Calculated properties

HSE06 predicts that Al3AgCd4 (P4/mmm, #123) has a volume of 20 Å³ per atom.
r2SCAN predicts that Hf2Mn2CSi2 (I4/mmm, #139) (magnetic ordering: ferromagnetic) has a net magnetic moment of 0.4 μB per atom.
N12 predicts that NiFe3S6 (R-3, #148) has a density of states within about 0.2 eV of the Fermi level of 0.925 states/eV per atom, a spin polarisation near the Fermi level of -35.21 % and a largest spin moment on one atom of 0.552 μB.
r2SCAN+D3(BJ) gives W3TaS7Te (P3m1, #156) a formation energy of -0.9 eV per atom.
r2SCAN gives TiCdK2O4 (I-4, #82) a bulk modulus of 46 GPa.
PBEsol predicts that Al7InN2As6 (Pmm2, #25) has a formation energy of -0.4 eV per atom.
MACE-MPA-0 (machine-learned potential) predicts that Al4Hf2Y (I4/mmm, #139) (-0.8% equibiaxial strain in (001)) has a volume of 20 Å³ per atom.
rVV10 predicts that Fe2I5Br (Cm, #8) (remark: doubtful: the run may have ended in a false, metastable or unconverged electronic or spin state) has a volume of 31 Å³ per atom.
PBEsol+DMFT predicts that SnFeCa (P4/nmm, #129) has a largest lasting moment of a d shell in the paramagnet of 2.074 μB and a largest instantaneous moment of a d shell of 2.450 μB.
r2SCAN predicts that CrLiO2 (C2/m, #12) (remark: doubtful: it includes the strain energy of another functional's geometry) has a formation energy of -2.4 eV per atom.
Experiment gives CO2 (Pa-3) a volume of 14.82 Å³/atom (150 K, diffraction). rev-vdW-DF2 predicts that CO2 phase III has a volume of 14 Å³ per atom.
PET-OMat-S (machine-learned potential) gives ZnAgTe2 (I-42d, #122) a shear modulus (Hill average) of 3.94 GPa, a Young's modulus (Hill average) of 11.44 GPa, an elastic constant C11 of 45.89 GPa, an elastic constant C12 of 43.26 GPa, an elastic constant C13 of 36.16 GPa and an elastic constant C33 of 43.98 GPa.